Computed values

| Crystal | Space group | System | expt. | Method | Result |
|---|---|---|---|---|---|
| TiGeSi | Fdd2, #43 | biaxially strained by +1.6% in the (001) plane | - | PBEsol | computed E_gap 0.00 eV |
| ordered W0.5Mo0.5Se2 | C2/m, #12 | - | W0.5Mo0.5Se2 (monolayer, P63/mmc): optical gap 1.65 eV (monolayer, 12 K, photoluminescence) | optB88-vdW | computed E_gap 0.81 eV |
| Ta3WMo3 | R3m, #160 | biaxially strained by -2.25% in the (0001) plane | - | PBEsol | a 4.400 Å; c-axis lattice parameter 19.99 Å; D_calc 15.08 g/cm3; mean nearest-neighbour distance 2.694 Å; d_min(Mo–first shell) 2.684 Å; longest Mo bond length in the first coordination shell 2.842 Å |
| KLaTe2 | R-3m, #166 | -1% axial strain in the [1-100] direction | unstrained KLaTe2 (R-3m): volume 38.36 Å³/atom (diffraction) | MACE-MPA-0 (machine-learned potential) | cell volume per atom 39.9 Å³ per atom |